DFT results

crystal & symmetry & system & experiment & functional & remark & result \\
\hline
SnMg$_2$Br$_6$ & - & two-dimensional (2D) nanosheet & - & PW91 & - & ionization potential 6.47 eV \\
BaMnSb2 & I4/mmm & +1.5% uniaxial strain along [001], other dimensions held & BaMnSb2 (I4/mmm): ordered moment 3.95 μB (for Mn, at 4 K, by neutron diffraction, on a single crystal) & PBEsol & - & largest spin moment on one atom 3.634 μB; energy relative to the unstrained cell 1.205 meV/atom; uniaxial stress, positive in tension 0.888 GPa \\
Ta6HfSiC4 & P-6m2 & - & - & MACE-MPA-0 (machine-learned potential) & - & elastic constant C44 60.13 GPa \\
TiMoZr$_2$Se$_8$ & - & two-dimensional (2D) nanosheet & - & WC & - & spin polarisation near the Fermi level 8.15 %; largest spin moment on one atom 0.290 μB \\
Au2HgSn & P-6m2 & at 0.5 GPa & - & LDA & - & volume 21.6 Å³/atom \\
baddeleyite (zirconium dioxide) & - & 7.5 GPa & ZrO2 (monoclinic, P21/c) at ambient pressure: highest zone-centre phonon 753 cm⁻¹ (powder, Raman spectroscopy) & PBEsol & without LO-TO splitting & highest zone-center phonon 744 cm-1 \\
In3AlSb4 & Cm & - & - & PET-OMAD-S (machine-learned potential) & - & volume 33.1 Å³/atom \\
ordered AlP$_{0.25}$Sb$_{0.75}$ & Pmm2 & -1% (001) biaxial strain & - & MACE-MPA-0+D3(BJ) (machine-learned potential) & - & lowest optical phonon at the zone centre (negative if imaginary) 61.75 cm⁻¹ \\